DFT results

| crystal | space group | system | functional | theoretical smallest valence-to-conduction band gap at the same k-point [eV] | experiment |
|---|---|---|---|---|---|
| BN | Fmm2 | +1% uniaxial strain along [010] | PBE | 4.527 | BN (hexagonal (layered), P63/mmc): smallest direct gap = 6.42 eV (film, 300 K, photocurrent excitation spectroscopy) |
| rhombohedral ordered Mg₀.₆₂₅Hg₀.₃₇₅S₀.₅Se₀.₅ | R3m | +3% (0001) biaxial strain | WC | 0.237 | - |
| ilmenite-type LiNbO3 | R-3 | - | GW (G0W0 from PBE) | 5.743 | LiNbO3 (R3c): smallest direct gap = 3.9 eV (single crystal, 298 K, direct transition) |
| indium monophosphide (InP) | - | +2% [111] uniaxial strain | GW (G0W0 from PBE) | 1.142 | unstrained InP (F-43m): band gap = 1.35 eV (300 K) |
| rhombohedral ordered AlSe₀.₅S₀.₅ | R3m | - | LDA | 2.238 | - |
| monoclinic ordered In₀.₂₅Ga₀.₅Al₀.₂₅P | Cm | - | HSE06@PBE | 2.051 | - |
| orthorhombic germanium(II) fluoride (GeF₂) | Pnma | +0.75% (001) biaxial strain | PBE0@PBE | 6.316 | - |
| trigonal ordered Sc₀.₅Ga₀.₅N | P3m1 | - | WC | 2.106 | - |